| Crystal | Symmetry | Theory | Result | measured |
|---|---|---|---|---|
| Y2S6O21 | P-1 | DFT-HSE06 | calculated minimum vertical gap between the valence and conduction bands 7.42 eV; calculated E_g (with SOC) 7.39 eV | - |
| AgTaO(SeO3)2 | Cmcm | DFT-HSE06 | calculated minimum vertical gap between the valence and conduction bands 3.70 eV; calculated E_g (with SOC) 3.59 eV; calculated direct gap E_g,dir with spin-orbit coupling included 3.62 eV | band gap 3.55 eV (powder, 295 K, diffuse reflectance) |
| monoclinic FeGeF4 | C2/c, #15 | DFT-HSE06 | calculated minimum vertical gap between the valence and conduction bands 3.62 eV | - |
| Ca3ZrSi2O9 | P21/c | DFT-HSE06 | calculated minimum vertical gap between the valence and conduction bands 6.46 eV; calculated E_g (with SOC) 6.33 eV | - |
| RbNa3Ag2Bi2 | Pm | r²SCAN+rVV10 | calculated minimum vertical gap between the valence and conduction bands 0.79 eV; calculated E_g (with SOC) 0.34 eV | - |
| BaZn2Hf2O7 | I4/mmm | DFT-HSE06 | calculated minimum vertical gap between the valence and conduction bands 5.10 eV; calculated E_g (with SOC) 4.63 eV; calculated direct gap E_g,dir with spin-orbit coupling included 5.02 eV | - |
| hexagonal SrScSi4N7 | P6_3mc, #186 | DFT-r2SCAN | calculated minimum vertical gap between the valence and conduction bands 3.67 eV | - |
| monoclinic ThTeO5 | C2/c, #15 | DFT-r2SCAN | calculated minimum vertical gap between the valence and conduction bands 3.01 eV; calculated E_g (with SOC) 2.78 eV | - |
| monoclinic SrNb4Se8 | C2/m, #12 | DFT-HSE06 | calculated minimum vertical gap between the valence and conduction bands 0.17 eV | - |
| rhombohedral KLiHg2Cl6 | R-3, #148 | DFT-HSE06 | calculated minimum vertical gap between the valence and conduction bands 3.89 eV; calculated E_g (with SOC) 3.84 eV; calculated direct gap E_g,dir with spin-orbit coupling included 3.86 eV | - |
| tetragonal Li2PbZrF8 | I-4, #82 | DFT-HSE06 | calculated minimum vertical gap between the valence and conduction bands 6.79 eV; calculated E_g (with SOC) 6.44 eV; calculated direct gap E_g,dir with spin-orbit coupling included 6.51 eV | - |
| hexagonal Cs2KBi | P6_3/mmc, #194 | DFT-HSE06 | calculated minimum vertical gap between the valence and conduction bands 0.62 eV; calculated E_g (with SOC) 0.13 eV; calculated direct gap E_g,dir with spin-orbit coupling included 0.13 eV | - |
| rhombohedral Rb3Ac3PuO8 | R-3m, #166 | DFT-HSE06 | calculated minimum vertical gap between the valence and conduction bands 3.24 eV | - |
| orthorhombic CsNaPtBi2 | Cmcm, #63 | r²SCAN+rVV10 | calculated minimum vertical gap between the valence and conduction bands 0.41 eV; calculated E_g (with SOC) 0.38 eV | - |
| CaMnOS | P63mc | DFT-HSE06 | calculated minimum vertical gap between the valence and conduction bands 3.72 eV | - |
| trigonal Ba3Y2TcO9 | P-3m1, #164 | DFT-HSE06 | calculated minimum vertical gap between the valence and conduction bands 1.49 eV | - |